Volume: calculated and measured

RbGeCl3 (P21/m). Calculations give 31.03 Å³/atom with DFT (r2SCAN), 29.76 Å³/atom with DFT (PBEsol) and 34.45 Å³/atom with DFT (PBE). In the lab it is 30.86 Å³/atom (diffraction).

Ti2CuSb3 (P-4m2). Calculations give 18.93 Å³/atom with DFT (LDA), 19.13 Å³/atom with DFT (PBEsol) and 19.75 Å³/atom with DFT (r2SCAN). Measurements give 22.18 Å³/atom (diffraction).

beta-GaSe. Calculations give 25.71 Å³/atom with DFT (r2SCAN), 27.37 Å³/atom with hybrid DFT (HSE06) and 23.62 Å³/atom with DFT (LDA). Measurements give 24.24 Å³/atom (diffraction) and 24.13 Å³/atom (diffraction).

C6H12N2S4 (C2/m). Calculations give 10.79 Å³/atom with r²SCAN+rVV10. In the lab it is 11.78 Å³/atom (298 K, diffraction).

Ca2ThSi8O20 (I422). Calculations give 13.56 Å³/atom with DFT (r2SCAN). In the lab it is 13.45 Å³/atom (diffraction).

Ta4Pd3Te16 (C2/m). Calculations give 27.24 Å³/atom with r²SCAN+rVV10. In the lab it is 26.26 Å³/atom (diffraction).

KMgBO3 (P213). Calculations give 12.92 Å³/atom with HSEsol, 13.18 Å³/atom with DFT (r2SCAN) and 13.31 Å³/atom with hybrid DFT (HSE06). In the lab it is 13.30 Å³/atom (295 K, diffraction).

β-TeO2 (Pbca). Calculations give 15.93 Å³/atom with DFT (r2SCAN), 15.19 Å³/atom with PBE+D3(BJ) and 16.6 Å³/atom with hybrid DFT (HSE06). Experiment gives 15.36 Å³/atom (diffraction).

CsNdO2 (P63/mmc). Calculations give 19.94 Å³/atom with r²SCAN+rVV10, 20.24 Å³/atom with DFT (r2SCAN) and 20.64 Å³/atom with DFT (PBE). Experiment gives 20.03 Å³/atom (diffraction).

BaIr2In9 (P6/mmm). Calculations give 24.45 Å³/atom with r²SCAN+rVV10, 24.26 Å³/atom with DFT (PBEsol) and 24.87 Å³/atom with DFT (r2SCAN). Measurements give 24.16 Å³/atom (293 K, diffraction).

C14H10F2O4S2 (P-1). Calculations give 10.3 Å³/atom with r²SCAN+rVV10. In the lab it is 11.00 Å³/atom (100 K, diffraction).

C6H4ClCu2N5 (Cc). Calculations give 10.66 Å³/atom with r²SCAN+rVV10. In the lab it is 11.31 Å³/atom (298 K, diffraction).

Tl2SnS3 (C2/m). Calculations give 28.26 Å³/atom with DFT (r2SCAN), 29.21 Å³/atom with hybrid DFT (HSE06) and 25.26 Å³/atom with DFT (LDA). In the lab it is 27.15 Å³/atom (diffraction).

α-KB3H8. Calculations give 9.82 Å³/atom with DFT (r2SCAN). Experiment gives 10.01 Å³/atom (221 K, diffraction).

Bi3SbO7 (P-1). Calculations give 14.93 Å³/atom with r²SCANh, 15.46 Å³/atom with DFT (PBE) and 15.1 Å³/atom with hybrid DFT (HSE06). Experiment gives 14.88 Å³/atom (diffraction).

Er7Au2Te2 (C2/m). Calculations give 26.82 Å³/atom with DFT (r2SCAN) and 26.38 Å³/atom with r²SCAN+rVV10. In the lab it is 26.43 Å³/atom (293 K, diffraction).